- gadolinium magnesium nitride GdMg₃N₃ (#194): r²SCAN theoretical density 4.83 g/cm^3, E_hull (compound itself excluded from the hull) 51 meV per atom, cohesive energy 4.48 eV per atom
- BrClZn (#25): HSE06 theoretical E_g 4.3 eV
- Ba₂Cl₂O₂Zn (#139): r²SCAN compression modulus 57 GPa
- Cs2NaInF6 (Fm-3m): HSE06 net magnetization 0.0 μB per atom
- P4O7 (P-1): r²SCAN+D4 E_form -1.8 eV per atom
- rubidium gadolinium fluoride Rb₃GdF₆ (#164): r²SCAN (remark: the magnetic order is undecided) maximum magnetic moment on an individual atom 6.83 μ_B, magnetization 0.42 T, FM stabilisation energy against the most favourable competing order 0.0 meV per magnetic atom
- BrIrTe (#186), compare: mixture: PBEsol DFT energy gap at the PBEsol level 1.10 eV
- Na3Mn2O5 (P-1): r²SCAN+U E_form -1.9 eV per atom
- LiMnS2 (I41/amd): r²SCAN+rVV10 volume 16 Å³/atom
- YMg₂Al intermetallic (#63): PBE theoretical density 2.92 g/cm^3, cohesive energy 2.84 eV per atom, N(E_F) 0.45 per eV per atom
- strontium yttrium indium telluride Sr₂YInTe₄ (#12): r²SCAN theoretical density 5.20 g/cm^3, E_hull (compound itself excluded from the hull) 54 meV per atom, cohesive energy 3.96 eV per atom
- gadolinium niobium nitride GdNbN₂ (#166): r²SCAN shear modulus G 142.1 GPa, modulus of elasticity in tension 355 GPa
- NbB3 (C2/m): r²SCAN volume 9 Å³/atom
- Lu4As2Te3 (Immm): r²SCAN E_form -1.6 eV per atom
- silver strontium lutetium telluride AgSrLuTe₃ (#63): r²SCAN+rVV10 volume 30 Å³/atom
- BeCu₂S₄Si (#121): HSE06 theoretical E_g 2.8 eV
- FeLi₂O₄Si (#4): HSE06 volume 10 Å³/atom [measured: FeLi2O4Si (Pmn21): volume 10.44 Å³/atom (diffraction)]
- Rb₂GaB₅O₁₀·4H₂O (#20): DD-r²SCANH with spin-orbit coupling theoretical E_g 9.7 eV
- erbium nickel phosphide ErNi₄P₂ (#136): r²SCAN (remark: 4f moments left out) net magnetization 0.0 μB per atom
- lithium manganese fluoride LiMnF₄ (#109): r²SCAN volume 11 Å³/atom
- tin selenide SnSe (#36): HSE06 theoretical E_g 0.9 eV [measured: SnSe (Pnma): band gap 0.86 eV (300 K, indirect)]
- calcium manganese sulfide Ca₃MnS₄ (#166): r²SCAN theoretical density 2.92 g/cm^3, E_hull (compound itself excluded from the hull) 42 meV per atom, cohesive energy 4.75 eV per atom
- MgNiI2 (P3m1): r²SCAN+rVV10 theoretical density 5.31 g/cm^3, cohesive energy 2.89 eV per atom
- elpasolite CrF₆NaRb₂: the calculation of magnetocrystalline anisotropy (cubic symmetry alone, to second order) K (self-consistent r2SCAN+SOC) 0.00 MJ/m³, magnetocrystalline anisotropy energy (MAE) per magnetic atom from self-consistent r²SCAN calculations 0.000 meV, magnetic anisotropy field μ₀H_K calculated self-consistently with r²SCAN 0.0 T, upper bound on (BH)_max from self-consistent r2SCAN 0 kJ/m³, self-consistent r2SCAN magnetic hardness parameter 0.00